Computed values

ZnBe2Se3 (Cmc21, no. 36) was studied in r2SCAN+rVV10, where its B0 equals 76 GPa.
Within r2SCAN+rVV10, Hf2Ni3 (I4/mmm, no. 139) is found to have a B0 of 172 GPa.
Within r2SCAN meta-GGA, ordered BeGeAs1.5P0.5 (C2, no. 5) is found to have a B0 of 80 GPa.
Within r2SCAN meta-GGA, La6Al11TaO28 (C2, no. 5) is found to have a B0 of 143 GPa.
Sr2As2O7 (C2/m, no. 12) was studied in r2SCAN meta-GGA, where its B0 equals 74 GPa.
Within r2SCAN meta-GGA, Pd5AlSe2 (I4/mmm, no. 139) is found to have a B0 of 40 GPa.
clinopyroxene CaFeGe2O6 was studied in r2SCAN+U, where its B0 equals 109 GPa.
NiHf2N2 (P-3m1, no. 164) was studied in r2SCAN meta-GGA, where its B0 equals 137 GPa.
Measurements on HfGeO4 (I41/a) find a bulk modulus of 242 GPa (high-pressure angle-dispersive powder X-ray diffraction). HfGeO4 (I41/a) was studied in r2SCAN+rVV10, where its B0 equals 244 GPa.
Measurements on ZnAl2O4 (Fd-3m) find a bulk modulus of 201.7 GPa (gahnite, powder, isothermal, third-order Birch-Murnaghan, unusually high K' = 7.62). Within r2SCAN meta-GGA, gahnite (ZnAl2O4) is found to have a B0 of 213 GPa.
Within r2SCAN meta-GGA, Fe5Al6 (Immm) is found to have a B0 of 129 GPa.
CaNi2Al (Fm-3m, no. 225) was studied in r2SCAN meta-GGA, where its B0 equals 98 GPa.
CeThN2 (R-3m) was studied in r2SCAN meta-GGA, where its B0 equals 138 GPa.
Within r2SCAN meta-GGA, Mo3Mn3C (Fd-3m, no. 227) is found to have a B0 of 182 GPa.
Within r2SCAN+rVV10, K3BiO3 (P213) is found to have a B0 of 24 GPa.
Within r2SCAN meta-GGA, G-phase Ta6Fe16Si7 is found to have a B0 of 193 GPa.
Cd4OSe3 (P-43m, no. 215) was studied in r2SCAN meta-GGA, where its B0 equals 61 GPa.
Au2V2O7 (C2/c, no. 15) was studied in r2SCAN+U, where its B0 equals 33 GPa.
HfPtAl (P-62m, no. 189) was studied in r2SCAN meta-GGA, where its B0 equals 175 GPa.
Within r2SCAN meta-GGA, Sr4GaSn3 (Amm2, no. 38) is found to have a B0 of 36 GPa.
Within r2SCAN+rVV10, BaLuAgSe3 (Cmcm) is found to have a B0 of 53 GPa.
Sr2VCl6 (P21/c) was studied in r2SCAN meta-GGA, where its B0 equals 29 GPa.
Sr2Hf7O16 (R-3, no. 148) was studied in r2SCAN+rVV10, where its B0 equals 202 GPa.
Within r2SCAN+rVV10, SiTeS (P21/c, no. 14) is found to have a B0 of 14 GPa.
AgCdVO4 (Pnma, no. 62) was studied in r2SCAN+rVV10, where its B0 equals 111 GPa.
hexagonal Sb2Te (P-3m1) was studied in r2SCAN+D4, where its B0 equals 33 GPa.
Th2N2S (P-3m1, no. 164) was studied in r2SCAN+rVV10, where its B0 equals 133 GPa.
Pd5BiAs (P4/mmm, no. 123) was studied in r2SCAN meta-GGA, where its B0 equals 140 GPa.
Within r2SCAN+rVV10, Y2Ti3O9 (Pna21, no. 33) is found to have a B0 of 179 GPa.
Na3Ba2Si2 (C2/m, no. 12) was studied in r2SCAN meta-GGA, where its B0 equals 13 GPa.
Mn2CrSbO6 (R3, no. 146) was studied in r2SCAN+U, where its B0 equals 165 GPa.
Within r2SCAN meta-GGA, Sc6Se2S3 (C2/m, no. 12) is found to have a B0 of 86 GPa.